First-principles data

compound  space group  system  theory  remark  result  experiment
Zr3IrGa5  No. 157  Sn_Ga center (12-fold site), substitution level 1/15  HSE06 hybrid DFT  -  density of states within about 0.4 eV of the Fermi energy 0.367 states/eV per atom  -
Mg3Zr2TaZn3Sn3  No. 2  -  DFT (PBEsol)  -  volumetric mass density 7.336 g/cc; nearest-neighbor distance averaged over all atoms 2.924 Å; a-axis lattice constant 5.902 Å; cell length b 5.936 Å; unit-cell edge length c 7.295 Å; mean nearest-neighbour (NN) distance of zirconium for a coordination number of 12 2.989 Å  -
U2Co3Si(10-10) surface  No. 194  8.7 Å thick film  DFT (PBEsol)  -  work function Φ 3.54 eV  -
RbTlI2  No. 160  Pb_Tl center, substitution level 1/7  PBEsol+SOC  doubtful  total spin moment per cell 0.120 Bohr magnetons; maximum atom-resolved spin moment 0.010 Bohr magnetons  -
RhPt2Bi4  No. 12  -  r2SCAN meta-GGA  -  a-axis lattice constant 13.29 Å; cell length b 4.173 Å; unit-cell edge length c 7.131 Å; volumetric mass density 13.00 g/cc; nearest-neighbor distance averaged over all atoms 2.770 Å; β (conventional cell) 120.9 deg  -
FePd2Cu  I4/mmm  -  DFT (PBEsol)  -  elastic modulus C12 139.5 GPa; elastic modulus C13 171.4 GPa; elastic modulus C33 239.7 GPa; elastic modulus C44 113.3 GPa; maximum atom-resolved spin moment 3.209 Bohr magnetons; Voigt-Reuss-Hill Poisson ratio ν_VRH 0.326  -
IrRhAl4  -  (010) film, thickness: approx. 7 Å, indexing: ordered cell, substitution: Co for outermost Al  r2SCAN meta-GGA  -  work function Φ 4.44 eV  -
Ti2Ni  Fd-3m  Ag substituting for Ti (6-fold site), 1 in 16  r2SCAN meta-GGA  -  a-axis lattice constant 11.25 Å; ⟨dNN⟩ (dopant site, 6-fold coordination) 2.557 Å; change in average atomic volume 0.176 %  -
Pd4Ag3Cu  No. 12  Au_Ag center (next to 4 Ag and 8 Pd), substitution level 1/12  DFT (PBEsol)  -  density of states within about 0.4 eV of the Fermi energy 0.656 states/eV per atom  -
Zr5Pb3P  P63/mcm  S substituting for P, 1 in 4  DFT (PBEsol)  -  substitution energy E_sub -0.43 eV  -
NpIr2Si2  No. 129  Zn_Si center (5-fold site), Zn doping level: 12.5%  DFT (PBEsol)  not the ground state  a-axis lattice constant 4.103 Å; unit-cell edge length c 9.794 Å; ⟨dNN⟩ (dopant site, 5-fold coordination) 2.493 Å; change in average atomic volume 0.880 %  -
LaRhGe  I41md  (110) surface, 7.6 Å film  rev-vdW-DF2  -  work function Φ 3.64 eV  -
HfVS2Se2  -  Cr_V center in a sheet, substitution level 1/6  DFT (PBEsol)  doubtful: the cells may be in different spin or electronic states, so their differences needn't come from the stated change  density of states within about 0.4 eV of the Fermi energy 0.400 states/eV per atom; electron spin polarization in an energy window around EF 27.77 %; total spin moment per cell 5.05 Bohr magnetons; maximum atom-resolved spin moment 2.490 Bohr magnetons  -
anatase titanium dioxide  No. 141  Pd_Ti center, Pd doping level: 25%  WC  -  calculated width of the largest electronic gap close to EF 1.070 eV; calculated HOMO-LUMO energy gap ΔEHL 1.070 eV  undoped TiO2 (anatase, I41/amd): band gap 3.2 eV (bulk value)
La2ScPt3Si4  No. 115  -  mBEEF  -  density of states within about 0.4 eV of the Fermi energy 0.389 states/eV per atom  -
CaCu2O4  No. 53  -  DFT (PBEsol)  -  compression modulus 85 GPa  -
Pb2CdS3(100) surface  No. 71  4.0 Å thick film  r2SCAN meta-GGA  -  electron affinity χ 2.84 eV  -
Mg3RuZn8  P3m1  neutral Zn vacancy (site 1 of 4), 36-atom cell, from the pure elements  r2SCAN-L  doubtful: it includes the strain energy of another functional's geometry  energy of formation 0.67 eV  -
Ti2NbRh3  No. 123  -  r2SCAN meta-GGA  -  a-axis lattice constant 2.942 Å; unit-cell edge length c 10.42 Å  -
MnPdNi2  No. 123  neutral C_i center, 32 atoms/cell  DFT (PBEsol)  -  density of states within about 0.4 eV of the Fermi energy 0.988 states/eV per atom; electron spin polarization in an energy window around EF 10.31 %; total spin moment per cell 36.3 Bohr magnetons; maximum atom-resolved spin moment 3.428 Bohr magnetons  -
Nb4ZnSnC2  P-6m2  Cd substituting for Zn, 1 in 4  HSE03  -  density of states within about 0.4 eV of the Fermi energy 0.406 states/eV per atom  -
RaMg2S3(010) surface  No. 71  13.0 Å thick film  r2SCAN+D4  -  ionisation energy 4.91 eV  -
Cd3Zn2Se5  No. 8  -  DFT (PBEsol)  -  calculated band gap Eg 0.67 eV  Cd0.6Zn0.4Se (alloy, hexagonal wurtzite, P63mc): band gap 2.2 eV (film, 300 K, optical transmission)
Ca2Mg3Zn  P63/mmc  (10-10) surface, 10.6 Å film  HSE06 hybrid DFT  doubtful: it includes the strain energy of another functional's geometry  E_surf 0.71 J m-2  -
Sc3AlO  No. 221  -  optB88-vdW  -  density of states within about 0.4 eV of the Fermi energy 0.671 states/eV per atom  -
chalcopyrite copper aluminum diselenide  -  -  MN12-SX  -  calculated width of the largest electronic gap close to EF 2.423 eV; calculated HOMO-LUMO energy gap ΔEHL 2.423 eV  band gap 2.7 eV (chalcopyrite, direct)
CsBi2F7  Cmmm  (100) surface, 10.9 Å film  DFT (PBEsol)  -  calculated band gap Eg 3.58 eV  -
Co5Pt4(110) surface  No. 139  11.1 Å thick film  r2SCAN meta-GGA  -  E_surf 1.86 J m-2  -
MgCo4Ga3(11-20) surface  No. 166  6.1 Å thick film  DFT (PBEsol)  -  density of states within about 0.2 eV of the Fermi energy 1.141 states/eV per atom; electron spin polarization in an energy window around EF -52.07 %; maximum atom-resolved spin moment 0.541 Bohr magnetons  -
Ti4PdS8  C2/m  P substituting for S (site 1 of 3), 1 in 16  TM  doubtful: it includes the strain energy of another functional's geometry  substitution energy E_sub 1.49 eV  -
Ca2IrCuN  No. 123  neutral Vac_Ca center, relative to the pure elements, supercell of 30 atoms  r2SCAN+SOC  doubtful: it includes the strain energy of another functional's geometry  energy of formation 2.68 eV  -
ScCuOS(101) surface  No. 129  9.9 Å thick film  DFT-LDA  -  E_surf 0.78 J m-2  -